Simulation summary

Ba3Sr3Sn2S2 (P-4m2) by PBE → energy of formation -1.03 eV/atom
AuCoIn (P63/mmc) by PBEsol → energy of formation 0.12 eV/atom
β-Si<sub>3</sub>N<sub>4</sub> (P6<sub>3</sub>/m) by AM05 → energy of formation -1.15 eV/atom; vs experiment: formation enthalpy -828 kJ/mol (powder, 298.15 K, fluorine combustion calorimetry)
alpha-ZnP<sub>2</sub> by PBEsol+D3 (remark: doubtful: it includes the strain energy of another functional's geometry) → energy of formation -0.25 eV/atom; vs experiment: formation enthalpy -101.7 kJ/mol (tetragonal, 298 K)
Mo<sub>4</sub>BCP<sub>2</sub> (P-3m1) by PBEsol (remark: doubtful: it includes the strain energy of another functional's geometry) → energy of formation -0.35 eV/atom
HfZr3O8 (P-42m) by PBEsol → energy of formation -3.57 eV/atom
CaCuOS (Pmmm) by PBE → energy of formation -1.19 eV/atom
Al2GeSiO7 (Cm) by PBE → energy of formation -2.50 eV/atom
WTiP<sub>2</sub>Cl<sub>2</sub> (P-6m2) by LDA (remark: doubtful: it includes the strain energy of another functional's geometry) → energy of formation -0.23 eV/atom
In<sub>2</sub>SbAs (Pmm2) by r2SCAN (remark: doubtful: it includes the strain energy of another functional's geometry) → energy of formation -0.29 eV/atom
half-Heusler NbFeBi by PET-OMat-S (machine-learned potential) → energy of formation 0.08 eV/atom
Au<sub>4</sub>NCl (I-4m2) by PET-MAD-S 1.6 (machine-learned potential) → energy of formation 0.53 eV/atom
ZrTi<sub>4</sub>N<sub>5</sub> (I4/m) by PBEsol → energy of formation -1.91 eV/atom
ScNbSe<sub>4</sub> (P-6m2) by TPSS (remark: doubtful: it includes the strain energy of another functional's geometry) → energy of formation -0.94 eV/atom
pilsenite (Bi<sub>4</sub>Te<sub>3</sub>) by PBE+D3(BJ) → energy of formation -0.17 eV/atom
HfTaVTe<sub>6</sub> (P3m1) by optB88-vdW (remark: doubtful: it includes the strain energy of another functional's geometry) → energy of formation -0.41 eV/atom
Sr<sub>2</sub>TiZrO<sub>6</sub> (P4/mmm) by SCAN (remark: doubtful: it includes the strain energy of another functional's geometry) → energy of formation -3.56 eV/atom
Ga6As2PSb3 (P31m) by PBE+D3 (remark: doubtful: it includes the strain energy of another functional's geometry) → energy of formation -0.21 eV/atom
NaMo<sub>2</sub>O<sub>4</sub> (Fd-3m) by PBE (remark: not the ground state; doubtful: it includes the strain energy of another functional's geometry) → energy of formation -1.62 eV/atom
Hf<sub>2</sub>TaNbC<sub>4</sub> (Imma), 46% unlike-species pairs, Imma ordering by WC (remark: doubtful: it includes the strain energy of another functional's geometry) → energy of formation -0.92 eV/atom
KCaBi (P4/nmm) by SevenNet-0 (machine-learned potential) → energy of formation -0.67 eV/atom
LaGaO<sub>3</sub> (I4/mcm) by PBEsol → energy of formation -2.81 eV/atom
SrCaTa2O6 (Amm2) by rev-vdW-DF2 (remark: doubtful: it includes the strain energy of another functional's geometry) → energy of formation -3.02 eV/atom
fluorite-type MgF<sub>2</sub> by PET-MAD-S 1.6+D3(BJ) (machine-learned potential) → energy of formation -3.73 eV/atom; vs experiment: MgF2 (sellaite, P42/mnm): formation enthalpy -3.807 eV/atom (298 K)
Ag2Cu7Sn3 (P3m1) by PBEsol → energy of formation 0.06 eV/atom
monoclinic VReS2Te2 (Pm) by r2SCAN+rVV10 (remark: doubtful: it includes the strain energy of another functional's geometry) → energy of formation -0.45 eV/atom
BaB<sub>2</sub>SnO<sub>6</sub> (R-3) by r2SCAN → energy of formation -2.64 eV/atom
TaSi<sub>4</sub>C<sub>5</sub> (P3m1) by rev-vdW-DF2 (remark: doubtful: it includes the strain energy of another functional's geometry) → energy of formation -0.09 eV/atom
BaMg<sub>4</sub>Si<sub>3</sub> (P4/mmm) by PET-OMAD-S (machine-learned potential) → energy of formation -0.30 eV/atom
NaRbNbSe2 (P3m1) by LDA (remark: doubtful: it includes the strain energy of another functional's geometry) → energy of formation -0.66 eV/atom
Nb3Co2Si (Fd-3m) by PBE → energy of formation -0.38 eV/atom
In2PAs (R3m) by r2SCAN → energy of formation -0.38 eV/atom